Simulation summary

Fe₆BSiGe [P-6, No. 174]
functional: MACE-MPA-0 (machine-learned potential)
heat of formation: -0.24 eV/atom

CaTiO3 [R3c]
functional: PBEsol
static dielectric constant: 52.9
observed: CaTiO3 (Pnma): static permittivity 162 (ceramic, 293 K, at 1 MHz)

NaKHgTe [F-43m, No. 216]
functional: PBEsol
directional harmonic mean hole mass ⟨1/mh*⟩⁻¹: 0.421 m₀
Hill-averaged shear modulus GH: 9.59 GPa
Hill-averaged Young's modulus: 24.82 GPa
elastic stiffness coefficient c11: 35.66 GPa
elastic stiffness coefficient c12: 12.43 GPa

Cu₂TiP₂ [P-3m1, No. 164]
functional: TPSS
mean density of states in a window of roughly ±0.2 eV centred on EF: 0.208 states/eV per atom

HfSiO₄ [I4₁/amd, No. 141]
functional: r²SCAN
elastic stiffness coefficient c44: 119.5 GPa
maximum zone-centre vibrational frequency of the computational cell: 1032 cm^-1
Poisson's ratio (Hill): 0.292
polycrystalline longitudinal elastic wave velocity vl: 7.560 km/s
vt (polycrystal): 4.099 km/s
Debye temperature derived from elastic moduli: 618.2 K

Na₂AcYS₄ [P2/m, No. 10]
functional: LDA+SOC
directional harmonic mean hole mass ⟨1/mh*⟩⁻¹: 0.723 m₀

VFe₃O₆ [R3, No. 146]
functional: r²SCAN
remark: not the ground state; doubtful
heat of formation: -1.88 eV/atom

Hf₃S₂Se₃Te [Cm, No. 8]
functional: r²SCAN
remark: doubtful: it includes the strain energy of another functional's geometry
heat of formation: -1.34 eV/atom

Ag₂SiS₃ [Cc, No. 9], at 4 GPa
functional: PBEsol
relative permittivity εr (electronic contribution, averaged over directions): 7.787
isotropically averaged refractive index n(λ → ∞): 2.791

RhAsSe [P213], +0.75% biaxial strain in the (111) plane
functional: r²SCAN
energy relative to the unstrained structure: 1.656 meV per atom
mean biaxial stress (tension positive): 1.957 GPa

HfZr3SSe7 [P3m1]
functional: rVV10
V/N: 25.6 A^3/atom

MoTaN [P4/nmm]
functional: mBEEF
V/N: 12.4 A^3/atom
observed: volume 12.34 Å³/atom (diffraction)

BaAg₂SiSe₄ [I-42m, No. 121]
functional: PET-OMAD-S (machine-learned potential)
V/N: 25.3 A^3/atom

CsYCdBr₆ [P312, No. 149]
functional: PBEsol
V/N: 39.6 A^3/atom

CdZn₄Se₄Te [Imm2, No. 44]
functional: r²SCAN
heat of formation: -0.75 eV/atom

BaAu4Sb [F-43m]
functional: PET-OMat-S (machine-learned potential)
V/N: 23.3 A^3/atom

SnZnTe₂ [P3m1, No. 156]
functional: LDA
heat of formation: -0.18 eV/atom

SrSnTe2 [Cm]
functional: mBJ
directional harmonic mean hole mass ⟨1/mh*⟩⁻¹: 0.194 m₀

MgWCl6 [R-3]
functional: PBEsol
elastic stiffness coefficient c33: 65.36 GPa
elastic stiffness coefficient c44: 24.92 GPa
Poisson's ratio (Hill): 0.217
polycrystalline longitudinal elastic wave velocity vl: 3.783 km/s
vt (polycrystal): 2.275 km/s
Debye temperature derived from elastic moduli: 267.2 K

ordered Sn₀.₆Si₀.₄ [R3m, No. 160]
functional: HSE06
V/N: 28.6 A^3/atom

BaCuBi [P-6m2, No. 187]
functional: AM05
lowest q = 0 optical phonon frequency ν_opt (minus sign if imaginary): 72.41 cm^-1

Al2InGa [P4/mmm]
functional: PBEsol
V/N: 18.9 A^3/atom

Ru₃Zn [P-6m2, No. 187], +1% biaxial strain in the (10-10) plane
functional: PET-OMat-S (machine-learned potential)
V/N: 14.1 A^3/atom

Mn₂AlPb [I4mm, No. 107]
functional: PBEsol
remark: doubtful: differences from other cells or methods may come from unequal k-meshes, smearings or other settings
lowest q = 0 optical phonon frequency ν_opt (minus sign if imaginary): 61.07 cm^-1

Y2SSe2 [Immm], +3% biaxial strain in the (100) plane, other dimensions held
functional: r²SCAN
theoretical bandgap: 1.58 eV

MgCu₂S₂Se [I-4m2, No. 119]
functional: PET-MAD-S 1.6 (machine-learned potential)
remark: without LO-TO splitting
highest Γ-point phonon frequency: 349 cm^-1

beta-Ge3N4 [P63/m], at 10 GPa
functional: r²SCAN+D3(BJ)-ATM
theoretical lowest direct band-gap energy E_dir: 3.230 eV

Pb₂HgSn₃Se₆ [C2/m, No. 12], -3% uniaxial strain along [010], other dimensions held
functional: ωB97X
theoretical lowest direct band-gap energy E_dir: 4.866 eV

La₆Sb₃Se₂S [C2/m, No. 12]
functional: MACE-MPA-0 (machine-learned potential)
vt (polycrystal): 2.347 km/s
Debye temperature derived from elastic moduli: 246.2 K

MgYAuGa [F-43m, No. 216]
functional: BEEF-vdW
V/N: 21.0 A^3/atom

ZrV2C [Cmcm]
functional: PET-OMat-S (machine-learned potential)
Hill-averaged shear modulus GH: 107.4 GPa
Hill-averaged Young's modulus: 271.5 GPa
Poisson's ratio (Hill): 0.264
polycrystalline longitudinal elastic wave velocity vl: 7.134 km/s
vt (polycrystal): 4.040 km/s
Debye temperature derived from elastic moduli: 569.7 K

ordered Ba₀.₇₅Ca₀.₂₅Se [Pm-3m, No. 221]
functional: PBEsol
bulk modulus B0: 42 GPa